{"compound": "KIn(C2O4)2·4H2O", "space_group": "I41/a", "method": "r2SCAN and r2SCAN+rVV10", "static k value": 5.3}
{"compound": "V2BaO6", "space_group": "C2/m", "method": "r2SCAN meta-GGA", "static k value": 14.0, "lab value": "V2BaO6 (C222): static permittivity = 11.78 (polycrystal, microwave Hakki-Coleman resonator)"}
{"compound": "ZrBaS3", "space_group": "Pm-3m", "method": "r2SCAN and r2SCAN+rVV10", "static k value": 228.0, "lab value": "ZrBaS3 (distorted perovskite (GdFeO3 type), Pnma): static permittivity = 80 (single crystal, impedance spectroscopy)"}
{"compound": "In2Li2GeS6", "space_group": "Cc", "method": "r2SCAN meta-GGA", "static k value": 9.0}
{"compound": "BaMn3P4O14", "space_group": "P2_1/c", "method": "r2SCAN+U and HSE06", "static k value": 7.9}
{"compound": "HgMgO2", "space_group": "C2/c", "method": "r2SCAN meta-GGA", "static k value": 9.9}
{"compound": "KI", "space_group": "Fm-3m", "method": "r2SCAN and r2SCAN+rVV10", "static k value": 4.7, "lab value": "static permittivity = 5.1"}
{"compound": "CdIn2GeN4", "space_group": "I-42m", "method": "r2SCAN meta-GGA", "static k value": 13.2}